{"compound": "BaSr₃SeTe₃", "space_group": "Amm2, no. 38", "system": "(010) plane strained biaxially by -1%", "method": "GLLB-SC", "calculated bandgap [eV]": 3.38}
{"compound": "TaTcIrAl", "space_group": "P4₂/mmc, no. 131", "method": "DFT-HSE06", "calculated bandgap [eV]": 0.00}
{"compound": "NaTaI₆", "space_group": "C2/m, no. 12", "system": "(010) plane strained biaxially by +1%", "method": "HSE06+D3", "calculated bandgap [eV]": 1.77}
{"compound": "YSc₂In₂N₅", "space_group": "R3m, no. 160", "system": "+0.5% axial strain in the [0001] direction", "method": "DFT-PBEsol", "calculated bandgap [eV]": 0.63}
{"compound": "BaSn₂", "space_group": "P6/mmm, no. 191", "method": "DFT-HSE06", "calculated bandgap [eV]": 0.00}
{"compound": "Ag2TeI6", "space_group": "R-3", "method": "HSE06+D3", "calculated bandgap [eV]": 2.33}
{"compound": "C₂F₆Te", "space_group": "P2₁/m, no. 11", "method": "optB88-vdW", "calculated bandgap [eV]": 2.35}
{"compound": "C6H4S4", "space_group": "P21/c", "method": "DD-RSH-CAM", "calculated bandgap [eV]": 3.15}
{"compound": "Ag3BiO4", "space_group": "Aem2", "method": "DFT-PBEsol", "calculated bandgap [eV]": 0.00}
{"compound": "LaSb", "space_group": "P6₃/mmc, no. 194", "method": "DFT-HSE06", "remark": "doubtful: the gap is so narrow that the bands may be crossed or inverted", "calculated bandgap [eV]": 0.09, "observed": "LaSb (NaCl type, Fm-3m): band gap = 0 eV (a metal, no gap)"}
{"compound": "Zn₃STe₂", "space_group": "C222, no. 21", "system": "(001) biaxial strain, ε∥ = -2.25%, ε⊥ = 0", "method": "DFT-HSE06", "calculated bandgap [eV]": 1.30}
{"compound": "Hf₃Ti₃Ge₂Si", "space_group": "P6̄2m, no. 189", "method": "DFT-HSE06", "calculated bandgap [eV]": 0.00}
{"compound": "HfZr₂VN₄", "space_group": "Cm, no. 8", "system": "+0.75% axial strain in the [100] direction", "method": "HISS", "calculated bandgap [eV]": 0.00}
{"compound": "Ba₂SrO₃", "space_group": "C2/m, no. 12", "system": "C2 atomic arrangement", "method": "AK13", "calculated bandgap [eV]": 3.79}
{"compound": "Tl₂CuAuI₆", "space_group": "I4/mmm, no. 139", "system": "at the lattice parameters of Cs₂CuAuI₆", "method": "CAM-B3LYP", "calculated bandgap [eV]": 3.82}
{"compound": "Fe₅CoSi₂", "space_group": "P4̄m2, no. 115", "method": "vdW-DF-cx", "calculated bandgap [eV]": 0.00}
{"compound": "Nb3TeI7", "space_group": "P3m1", "system": "-1.6% uniaxial strain along [11-20]", "method": "r2SCAN+D3(BJ)", "calculated bandgap [eV]": 0.59}
{"compound": "InGa₅Te₃Se₃", "space_group": "Cm, no. 8", "method": "vdW-DF-cx", "calculated bandgap [eV]": 1.07}
{"compound": "CaPb₂O₅", "space_group": "C2/c, no. 15", "method": "DFT-HSE06", "calculated bandgap [eV]": 1.65}
{"compound": "Ti₂GaN MAX phase", "system": "+2.25% axial strain in the [0001] direction", "method": "r2SCAN+D3(BJ)", "calculated bandgap [eV]": 0.00}
{"compound": "VW₂", "space_group": "I4/mmm, no. 139", "method": "TPSS", "calculated bandgap [eV]": 0.00}
{"compound": "LiAg₂VS₃Se", "space_group": "Cm, no. 8", "method": "DFT-HSE06", "calculated bandgap [eV]": 1.67}
{"compound": "Mg₂FePN₄", "space_group": "Fmm2, no. 42", "method": "DFT-r2SCAN", "calculated bandgap [eV]": 0.64}
{"compound": "γ-Fe", "system": "-0.5% axial strain in the [110] direction", "method": "PBEsol+DMFT", "calculated bandgap [eV]": 0.00, "observed": "unstrained Fe (gamma, Fm-3m): band gap = 0 eV (metallic, no gap)"}
{"compound": "Nb₃B₄", "space_group": "Immm, no. 71", "system": "(100) plane strained biaxially by -1%", "method": "HSE12s", "calculated bandgap [eV]": 0.00, "observed": "unstrained Nb3B4 (Immm): band gap = 0 eV (metallic, no gap)"}
{"compound": "GePb3", "space_group": "Pmmn", "method": "DFT-HSE06", "calculated bandgap [eV]": 0.00}
{"compound": "NbNiMo4", "space_group": "Cmmm", "method": "DFT-HSE06", "calculated bandgap [eV]": 0.00}
{"compound": "K₅PdAgO₂", "space_group": "P4/mmm, no. 123", "system": "-1% axial strain in the [001] direction", "method": "DFT-HSE06", "calculated bandgap [eV]": 1.00}
{"compound": "Hf4NbWN6", "space_group": "Amm2", "method": "DFT (LDA)", "calculated bandgap [eV]": 0.00}
{"compound": "Zr6RuRh", "space_group": "I4/mmm", "system": "-3.6% biaxial strain in the (001) plane, other dimensions held", "method": "DFT-PBEsol", "calculated bandgap [eV]": 0.00}
{"compound": "CFN", "space_group": "Imm2, no. 44", "system": "external pressure of 2 GPa", "method": "HSE06+D3", "calculated bandgap [eV]": 7.45}
{"compound": "zircon-type LuVO4", "space_group": "I41/amd", "system": "+1% uniaxial strain along [110]", "method": "DFT-HSE06", "calculated bandgap [eV]": 4.45, "observed": "unstrained LuVO4 (I41/amd): band gap = 3.79 eV (normal-incidence reflectance maximum)"}